Au4In3Sn3 (space group P3m1)
functional: r2SCAN meta-GGA
cell volume per atom: 23.6 A^3/atom

La2MnO4 (space group I4/mmm)
functional: r2SCAN+rVV10
cell volume per atom: 13.9 A^3/atom

La1 S2 Y1 (space group R-3m, no. 166)
functional: DFT (PBE)
cell volume per atom: 23.2 A^3/atom

LiNbI2Br4 (space group C2)
functional: HSEsol
cell volume per atom: 32.9 A^3/atom

Cu1 Fe5 O8 (space group F-43m, no. 216)
functional: r2SCAN+U
cell volume per atom: 10.7 A^3/atom

Fe2 Ge2 K3 S8 (space group P-1, no. 2)
functional: r2SCAN meta-GGA
cell volume per atom: 25.5 A^3/atom

Ag1 Eu2 Mg1 (space group Amm2, no. 38)
functional: DFT (PBE)
cell volume per atom: 31.3 A^3/atom

Cl6 Li1 Rb2 Sc1 (space group Fm-3m, no. 225)
functional: r2SCAN+rVV10
cell volume per atom: 25.0 A^3/atom

LiFe2F7 (space group C2/c)
functional: PBE+U
cell volume per atom: 14.2 A^3/atom

Ni1 Pd2 (space group R-3m, no. 166)
functional: r2SCAN meta-GGA
cell volume per atom: 13.8 A^3/atom

EuSi2 (europium disilicide) (space group P-3m1, no. 164)
functional: r2SCAN meta-GGA
cell volume per atom: 21.0 A^3/atom
experiment: EuSi2 (P6/mmm): volume = 21.24 Å³/atom (diffraction)

Li1 N6 Na2 O2 Sc1 (space group Cm, no. 8)
functional: r2SCANh
cell volume per atom: 11.4 A^3/atom